Simulation summary

Experiment gives MoSi2 (I4/mmm) a volume of 13.42 Å³/atom (diffraction). According to LDA, beta-MoSi2 has a volume of 13.0 Å³ per atom. According to PBE, Tm2CoGa3 (P63/mmc, No. 194) has a formation energy of -0.53 eV per atom. At the rev-vdW-DF2 level, Pb2Si4C3Ge3 (P3m1, No. 156) shows a density of states within about 0.4 eV of the Fermi level of 0.211 states/eV per atom. At the PBE+D3(BJ) level, WMoSe4 (C2/m, No. 12) (-3% uniaxial strain along [010]) shows a lattice constant a of 26.26 Å, a lattice constant b of 3.182 Å, a lattice constant c of 5.712 Å, a density of 8.494 g/cm³, a mean distance to the nearest neighbour of 2.518 Å and a shortest distance from Se to its first shell of neighbours of 2.515 Å. According to PBEsol, Sc3AlO6 (R3, No. 146) has a calculated band gap of 4.35 eV. At the PBE level, NbNBr (P-3m1, No. 164) (remark: doubtful: it includes the strain energy of another functional's geometry) shows a formation energy of -0.64 eV per atom. At the optB88-vdW level, HfZr3S8 (P-42m, No. 111) shows a calculated smallest direct gap of 0.956 eV. Experimentally, LiI (Fm-3m) at ambient pressure has a static permittivity of 16.904 (300 K). According to PBEsol, LiI (Fm-3m, No. 225) (at 3 GPa) has a static dielectric constant of 10.1. At the r²SCAN0 level, La2PbZrO6 (R-3, No. 148) shows a calculated smallest direct gap of 4.621 eV. At the optB86b-vdW level, a sheet of SnGeRhVS6 (remark: doubtful) shows an ionization potential of 4.46 eV. At the PBEsol level, TaWAl6 (C2/m, No. 12) shows a formation energy of -0.22 eV per atom. According to PBEsol, FeCuSi2 (Pmn21, No. 31) has a volume of 12.3 Å³ per atom.